First-principles data

Q: What does SG4 give for Cd5STe4 (I-4)?
A: The volume per atom is 32 Å³ per atom.

Task: estimate the DFT (PBEsol) result for MgYNS (P4/mmm, tetragonal).
Answer: volume per atom 16 Å³ per atom

Q: What does rigid-ion Morse (force field) give for BaZnO2 (P3121, trigonal) (uniaxial strain ε = -3.6% along [0001])?
A: The volume per atom is 17 Å³ per atom.
In experiments on unstrained BaZnO2 (P3121), the volume is 16.84 Å³/atom (diffraction).

Task: estimate the PBEsol+D3 result for AlB2N3 (P3m1, trigonal) (at 2.5 GPa).
Answer: volume per atom 7 Å³ per atom

Task: estimate the HSE12s result for fluorite-type NiSi2.
Answer: volume per atom 13 Å³ per atom
In experiments on it, the volume is 13.17 Å³/atom (diffraction).

Q: What does DFT-LDA give for PdRhIn2 (Fm-3m)?
A: The volume per atom is 16 Å³ per atom.

Q: What does WC give for Na3TeF (Pm-3m, cubic) (under biaxial strain of -1.6% in the (001) plane)?
A: The volume per atom is 20 Å³ per atom.

Q: What does PET-MAD-S 1.6 (machine-learned potential) give for MgZn3Y2Si4 (Fmmm)?
A: The volume per atom is 18 Å³ per atom.

Task: estimate the r2SCAN meta-GGA result for AuSb (Cmcm, orthorhombic).
Answer: volume per atom 25 Å³ per atom

Q: What does HSE06 hybrid DFT give for Ti6TaSiC4 (P-6m2, hexagonal)?
A: The volume per atom is 12 Å³ per atom.

Task: estimate the GAM result for In3BSbAs3 (R3m).
Answer: volume per atom 28 Å³ per atom

Task: estimate the DFT-LDA result for MgY3C (Pm-3m, cubic).
Answer: volume per atom 23 Å³ per atom

Q: What does r²SCAN+rVV10 give for CsCl-type PdIn (under biaxial strain of +2% in the (111) plane)?
A: The volume per atom is 18 Å³ per atom.

Task: estimate the DFT (PBEsol) result for NiGeO3 (R-3, rhombohedral).
Answer: volume per atom 10 Å³ per atom

Q: What does MS0 give for BaSi2 (C2/m, monoclinic)?
A: The volume per atom is 26 Å³ per atom.
As measured, BaSi2 (P-3m1) has a volume of 25.20 Å³/atom (diffraction).

Task: estimate the r²SCAN+SOC result for RbKBr2 (R-3m, rhombohedral).
Answer: volume per atom 39 Å³ per atom